DFT results

Calculations on a sheet of HfSTe with RPBE (remark: doubtful: the gap is so narrow that the bands may be crossed or inverted) yield a calculated smallest valence-to-conduction band gap at the same k-point of 0.768 eV.

Calculations on GeSi₅ [Cm] with PBE0@PBE yield a calculated smallest valence-to-conduction band gap at the same k-point of 1.642 eV.

With GW (G0W0 from PBEsol), we obtain for marcasite iron(II) disulfide (biaxially strained by +1.5% in the (001) plane) (remark: doubtful: the step to a band edge, which was taken from another method's bands, may not hold here) a calculated smallest valence-to-conduction band gap at the same k-point of 1.056 eV.

With HSEsol, we obtain for Sn₄PbTe₅ [I4/mmm] a calculated smallest valence-to-conduction band gap at the same k-point of 0.329 eV.

With GW (G0W0 from PBE), we obtain for RuGe [F4̄3m] a calculated smallest valence-to-conduction band gap at the same k-point of 0.546 eV. Experimentally, RuGe (B20 cubic, P213) has a band gap of 0.15 eV (ceramic, electrical resistivity).

Calculations on TiZrBa₂O₆ [Fm3̄m] with DFT (PBEsol) yield a calculated smallest valence-to-conduction band gap at the same k-point of 2.246 eV.

With PBEsol+SOC, we obtain for diamond-cubic Si [Fd-3m] (at 1.5 GPa) a calculated smallest valence-to-conduction band gap at the same k-point of 2.496 eV. Experiment gives Si (Fd-3m) at ambient pressure a smallest direct gap of 3.5 eV (single crystal, approximate).

With DFT (PBEsol), we obtain for WIn₆O₁₂ [R3̄] (+2% strain applied along the [112̄0] axis) a calculated smallest valence-to-conduction band gap at the same k-point of 2.127 eV.